Calculated properties

With GW (G0W0 from HSE06), we obtain for KAg3ZrSe4 (P-43m) a theoretical band gap of 2.5 eV. Experiment gives undoped MgMoO4 (C2/m) a band gap of 4.97 eV (single crystal, optical absorption edge). With hybrid DFT (HSE06), we obtain for Au(Mo) (site 1 of 2) in beta-magnesium molybdate (1 in 4) a theoretical width of the largest electronic gap close to EF of 1.832 eV, a theoretical HOMO-LUMO gap of 1.832 eV, a total spin magnetic moment of the cell of 3 μ_B and a largest local spin magnetic moment μ_spin of 0.796 μ_B. With optPBE-vdW, we obtain for a (101) film of Pd4Ag3 (about 8 Å thick ({771} on the underlying cubic axes)) a DOS near EF (about ±0.2 eV) of 0.905 states/eV per atom. Calculations on Sn3Sb4 (C2/m, monoclinic) with DFT (PBEsol) yield a DOS near EF (about ±0.4 eV) of 0.415 states/eV per atom. Calculations on Pt(Cu) in CoCuAl (F-43m, cubic) (1 in 8) with PBEsol+DMFT yield a max. long-lived d moment (PM state) of 0.603 μ_B and a largest instantaneous d-shell magnetic moment of 1.533 μ_B. With hybrid DFT (HSE06), we obtain for LiNbO3-type ZnSnO3 (R3c) a G_Hill of 86.13 GPa, a Young's modulus E in the Hill approximation of 225.4 GPa, an elastic stiffness coefficient c11 of 339.5 GPa, an elastic stiffness coefficient c12 of 156.1 GPa, an elastic stiffness coefficient c13 of 127.1 GPa and an elastic stiffness coefficient c33 of 278.8 GPa. Calculations on a slab model of the (010) surface of Ba3In2Bi4 (about 7 Å thick (on the ordered crystal's own axes), with Al for the outermost In) with hybrid DFT (HSE06) yield a valence band maximum below the vacuum level of 3.3 eV. With r²SCAN+SOC, we obtain for the (010) surface of HfPd6Zn5 (Cmmm) (6.0 Å film) (remark: doubtful: it includes the strain energy of another functional's geometry) an E_surf of 1.5 J m-2.